Task: estimate the r²SCAN result for WPd7 (Fm-3m).
Answer: atomic volume 14.9 Å^3/atom

Task: estimate the PBEsol result for FePd7 (I4/mmm, #139).
Answer: mean density of states in a window of roughly ±0.2 eV centred on EF 1.067 states/eV per atom, spin polarization near EF -22.60 % and largest atomic spin magnetic moment 3.340 μB

Q: What does r²SCAN give for Mn2C (I4/mcm, #140)?
A: The mass density is 7.120 g cm⁻³, the mean distance to the closest neighbouring atom is 2.172 Å, the lattice constant a is 5.014 Å, the c-axis lattice parameter is 4.523 Å and the mean bond length between the C site and its 10 nearest neighbours is 2.190 Å.

Task: estimate the GW (G₀W₀@PBE) result for ScGaAl2O6 (P-3m1, #164) (+3% uniaxial strain along [0001], other dimensions held).
Answer: theoretical Eg 5.25 eV

Task: estimate the r²SCAN result for Co2SiGe (P2_1, #4).
Answer: atomic volume 11.3 Å^3/atom

Task: estimate the PBEsol result for InAl3BN5 (R3m, #160).
Answer: atomic volume 10.5 Å^3/atom

Q: What does HISS give for Gd3SbO3 (C2/m, #12) (at 5 GPa) (remark: not the ground state)?
A: The net spin moment is 3.00 μB per atom.

Task: estimate the PET-OMat-S (machine-learned potential) result for InPS3 (Immm, #71).
Answer: ΔEf -0.27 eV per atom

Task: estimate the r²SCAN result for ZnSc4As4S (R3m) (-1% uniaxial strain along [11-20]).
Answer: atomic volume 26.7 Å^3/atom

Q: What does r²SCAN give for Zn3SnSe4 (I-42m)?
A: The directionally averaged hole effective mass (harmonic mean) is 0.638 m_0.

Q: What does r²SCAN give for Fe6InGaB (P-6, #174) (no spin)?
A: The mean density of states in a window of roughly ±0.2 eV centred on EF is 1.798 states/eV per atom and the energy relative to the ferromagnetically initialized state is 961.2 meV per Fe atom.

Task: estimate the PBEsol result for vacancy-ordered double perovskite Rb2SeBr6 (+1.2% uniaxial strain along [111]) (remark: doubtful).
Answer: directionally averaged hole effective mass (harmonic mean) 1.003 m_0

Q: What does r²SCAN give for La2Y3LuO9 (P3m1, #156) (-1.6% biaxial strain in the (10-10) plane)?
A: The total energy per atom referenced to zero strain is 2.539 meV atom⁻¹ and the half-trace of the in-plane stress tensor (compression negative) is -1.654 GPa.

Task: estimate the PET-MAD-S 1.6+D3(BJ) (machine-learned potential) result for N (P-1, #2) (at 1 GPa) (remark: doubtful: it relaxed to a cell whose proportions differ from the given one's by over 8%).
Answer: atomic volume 18.0 Å^3/atom

Task: estimate the PBEsol result for NiGa2P3 (Cm, #8).
Answer: mean density of states in a window of roughly ±0.4 eV centred on EF 0.503 states/eV per atom

Q: What does PET-OMat-S (machine-learned potential) give for Sc2TiIn (P4/mmm, #123) (remark: without LO-TO splitting)?
A: The highest-frequency Γ mode without LO–TO splitting is 228 cm-1.

Task: estimate the r²SCAN result for Zr3TiO8 (P-43m, #215) (at 5 GPa) (remark: doubtful).
Answer: directionally averaged hole effective mass (harmonic mean) 2.331 m_0

Q: What does PBEsol give for Co3Pt4Cu5 (P3m1, #156) (-0.75% uniaxial strain along [11-20])?
A: The net spin moment is 0.47 μB per atom.

Task: estimate the PBEsol result for Mo5Cr (C2/m) (-0.5% uniaxial strain along [010]).
Answer: mean density of states in a window of roughly ±0.2 eV centred on EF 0.651 states/eV per atom, total energy per atom referenced to zero strain 0.514 meV atom⁻¹ and uniaxial stress σ (positive in tension) -2.060 GPa

Q: What does HSEsol give for Ba4IrS6 (R-3c, #167)?
A: The theoretical Eg is 0.00 eV.

Q: What does MACE-MPA-0 (machine-learned potential) give for ZrRuIr2 (P4/mmm, #123)?
A: The ΔEf is -0.54 eV per atom.

In experiments on ZnTe (F-43m), the volume is 28.22 Å³/atom (diffraction).
Task: estimate the PBEsol result for ZnTe (P4_2/mnm, #136).
Answer: atomic volume 29.3 Å^3/atom

Q: What does r2SCAN+D3(BJ) give for PbBeZn2Te4 (P3m1) (remark: doubtful: it includes the strain energy of another functional's geometry)?
A: The ΔEf is -0.37 eV per atom.

Task: estimate the MACE-MPA-0 (machine-learned potential) result for MoCo4Pt (F-43m, #216).
Answer: ΔEf -0.04 eV per atom